orthorhombic ZnTiO3 [Cmc21] by PBEsol (remark: without LO-TO splitting) → highest-frequency Γ mode without LO–TO splitting 760 1/cm
MnP-type PdSi, -2.4% biaxial strain in the (100) plane by r²SCAN (remark: without LO-TO splitting) → highest-frequency Γ mode without LO–TO splitting 389 1/cm
orthorhombic PbO2 [Pnnm], at 1.5 GPa by PBEsol (remark: doubtful: the cell may not be fully relaxed; without LO-TO splitting) → highest-frequency Γ mode without LO–TO splitting 627 1/cm [expt.: PbO2 (P42/mnm) at ambient pressure: highest zone-centre phonon = 653 cm⁻¹ (Raman)]
tetragonal MgZnTe2 [P-4m2], -2.25% biaxial strain in the (001) plane by PBEsol (remark: without LO-TO splitting) → highest-frequency Γ mode without LO–TO splitting 310 1/cm
trigonal HfSn4S3Se7 [P3m1] by r2SCAN+D3(BJ) (remark: without LO-TO splitting) → highest-frequency Γ mode without LO–TO splitting 328 1/cm
Cs2NbOF5 [I4mm] by MACE-MPA-0 (machine-learned potential) (remark: without LO-TO splitting) → highest-frequency Γ mode without LO–TO splitting 863 1/cm
Pd3CuAg2O6 [P2/m], on the lattice of Pd3Ag2AuO6 by PBEsol (remark: without LO-TO splitting) → highest-frequency Γ mode without LO–TO splitting 560 1/cm
rhombohedral Cd4ZnS4Se [R3m], +3.6% biaxial strain in the (0001) plane by PBEsol (remark: without LO-TO splitting) → highest-frequency Γ mode without LO–TO splitting 307 1/cm
Cr3Si-type Nb3Rh, +1.5% biaxial strain in the (001) plane, other dimensions held by r²SCAN (remark: without LO-TO splitting) → highest-frequency Γ mode without LO–TO splitting 296 1/cm
orthorhombic ScGaAl2N4 [Cmmm], +0.75% uniaxial strain along [100] by PET-OMAD-S (machine-learned potential) (remark: without LO-TO splitting) → highest-frequency Γ mode without LO–TO splitting 733 1/cm
tetragonal Al2PtPd [P4/mmm] by MACE-MPA-0 (machine-learned potential) (remark: without LO-TO splitting) → highest-frequency Γ mode without LO–TO splitting 325 1/cm
orthorhombic InGaPSb [Pmm2], +1.5% uniaxial strain along [100] by CHGNet 0.3.0 (machine-learned potential) (remark: doubtful: it relaxed to a cell whose proportions differ from the given one's by over 8%; without LO-TO splitting) → highest-frequency Γ mode without LO–TO splitting 228 1/cm